Calculations on Zr5S2Se8 in P-3m1 with PBE+D3(BJ) yield a D_calc of 5.385 g/cm3, an average nearest-neighbor distance ⟨d_NN⟩ of 2.647 Å, a unit-cell edge length a of 3.711 Å and a mean distance d_avg of the 6 nearest atoms from the Zr site of 2.656 Å.

Calculations on TiSi4C5 in I-4m2 with PBE yield a D_calc of 3.314 g/cm3, an average nearest-neighbor distance ⟨d_NN⟩ of 1.913 Å, a unit-cell edge length a of 3.135 Å, a c-axis lattice parameter of 22.46 Å and a mean distance d_avg of the 4 nearest atoms from the Ti site of 2.024 Å.

With PBEsol, we obtain for LaPt3 in Pm-3m a D_calc of 16.63 g/cm3, an average nearest-neighbor distance ⟨d_NN⟩ of 2.946 Å, a unit-cell edge length a of 4.166 Å and a mean distance d_avg of the 12 nearest atoms from the La site of 2.946 Å. When it is measured, a = 4.074 Å (diffraction).

Calculations on NbPt2Ta3 in Pmc2_1 with LDA yield a D_calc of 16.97 g/cm3, an average nearest-neighbor distance ⟨d_NN⟩ of 2.656 Å, a unit-cell edge length a of 4.583 Å, a unit cell dimension b of 8.022 Å, a c-axis lattice parameter of 5.462 Å and a first-shell ⟨d⟩ at the Ta site of 2.801 Å.

With PBE, we obtain for PbSi3C2Ge2 in Pm a D_calc of 5.622 g/cm3, an average nearest-neighbor distance ⟨d_NN⟩ of 2.119 Å, a unit-cell edge length a of 5.352 Å, a unit cell dimension b of 3.096 Å, a c-axis lattice parameter of 8.356 Å and a conventional unit cell angle β of 100.7 °.

With LDA, we obtain for Ru2N in R-3m a D_calc of 11.26 g/cm3, an average nearest-neighbor distance ⟨d_NN⟩ of 2.103 Å, a unit-cell edge length a of 2.707 Å, a c-axis lattice parameter of 15.07 Å and a mean distance d_avg of the 3 nearest atoms from the Ru site of 2.103 Å.

Calculations on CrTeMo2O12 in I4mm with PBE yield a D_calc of 3.910 g/cm3, an average nearest-neighbor distance ⟨d_NN⟩ of 1.776 Å, a unit-cell edge length a of 7.328 Å, a c-axis lattice parameter of 8.912 Å and a mean distance d_avg of the 6 nearest atoms from the Cr site of 1.911 Å.

With PBE, we obtain for Hf4CP3 in Pmmm a D_calc of 10.21 g/cm3, an average nearest-neighbor distance ⟨d_NN⟩ of 2.480 Å, a unit-cell edge length a of 3.543 Å, a unit cell dimension b of 5.118 Å, a c-axis lattice parameter of 7.345 Å and a mean distance d_avg of the 6 nearest atoms from the P site of 2.604 Å.